Calculated properties

| crystal | space group | theory | result | lab value |
|---|---|---|---|---|
| ordered Cu2Se2.5S0.5(101) surface | Pmmn, No. 59 | r²SCAN | surface energy γ 0.34 J/m^2 | - |
| ordered Hg0.75Zn0.25Te | I-42m, No. 121 | HSE | average volume per atom 33.6 Å³/atom | - |
| monoclinic lanthanum orthoniobate | - | r²SCAN | average volume per atom 14.0 Å³/atom | volume = 13.95 Å³/atom (diffraction) |
| ordered MgTe0.5Se0.5 | R3m, No. 160 | AMSET without the carriers' screening of phonons (r²SCAN's bands fitted to HSE06's, with spin-orbit coupling) | polar optical phonon (POP) fraction of intrinsic electron scattering at 900 K 96 %; n-type power factor anisotropy at 900 K (AMSET, best-axis peak over worst-axis value at the same doping) 1.0; (S²σ)_max along the best-performing axis (n-type, T = 900 K, AMSET) 5.0 μW/(cm K²); AMSET n-type conductivity at 900 K for n = 10¹⁹ cm⁻³ 50 S/cm; AMSET-calculated mobility at 900 K for an electron concentration of 10¹⁹ cm⁻³ 31 cm2/V·s | - |